Calculated properties

C22H19CuN3O5S in P1 | r2SCAN+rVV10 | V/N 9.5 Å³ per atom
rhombohedral RbNdTeSe in R3m | r2SCAN+rVV10 | V/N 35.4 Å³ per atom
tetragonal LaRuGa in P4/nmm | r²SCAN | V/N 22.9 Å³ per atom
La2Ir4InAs3 in P-4m2 | r²SCAN | V/N 19.3 Å³ per atom
double perovskite Ba₂MgOsO₆ | r²SCAN | V/N 13.2 Å³ per atom
Na3PuI6 in C2 | r2SCAN+U | V/N 40.2 Å³ per atom
CaInPuBr6 in P-31c | r2SCAN+rVV10 | V/N 36.2 Å³ per atom
monoclinic C₆H₁₀Cl₄CuN₈ in P2₁/c | r2SCAN+rVV10 | V/N 11.1 Å³ per atom; vs expt.: volume 11.56 Å³/atom (150 K, diffraction)
orthorhombic Zr₂Ni₃ in Fdd2 | r²SCAN | V/N 15.0 Å³ per atom
orthorhombic MgAu₁₄Sn in Amm2 | r²SCAN | V/N 17.8 Å³ per atom
CaN2Cl2 in C2/m | r2SCAN+rVV10 | V/N 25.4 Å³ per atom
triclinic C₁₄H₁₄B₂N₂O₁₂Pt in P1̄ | r2SCAN+rVV10 | V/N 9.4 Å³ per atom; vs expt.: volume 10.03 Å³/atom (173 K, diffraction)